2H-WSe2: theory against experiment

Volume. Calculations give 23.27 Å³/atom with vdW-DF, 21.38 Å³/atom with rVV10, 22.97 Å³/atom with HSE06, 23.01 Å³/atom with PBE0, 20.42 Å³/atom with PBEsol, 22.31 Å³/atom with LAK, 19.87 Å³/atom with PBE+D3(BJ), 24.27 Å³/atom with PBE, 21.91 Å³/atom with r2SCAN-L, 21.28 Å³/atom with SCAN, 18.83 Å³/atom with PET-OMAD-S+D3(BJ) (machine-learned potential), 20.88 Å³/atom with OFR2, 21.76 Å³/atom with r2SCAN and 20.67 Å³/atom with r2SCAN+rVV10. In the lab it is 20.26 Å³/atom (diffraction) and 20.15 Å³/atom (diffraction).

Static dielectric constant. Calculations give 13.12 with LDA, 11.9 with r2SCAN and r2SCAN+rVV10, 13.28 with PBE+D3(BJ), 11.9 with r2SCAN+rVV10, 11.95 with r2SCAN+D3(BJ) and 11.1 with r2SCAN. Measurements give 9 (along c) and 16 (in the basal plane).

Hole mobility at 300 K. Calculations give 447.9 cm²/(V s) with PBEsol on HSE06 bands with spin–orbit coupling. Experiment gives 80 cm²/(V s) and 200 cm²/(V s) (single crystal, 1e+17 carriers per cm³, p-type, as-grown).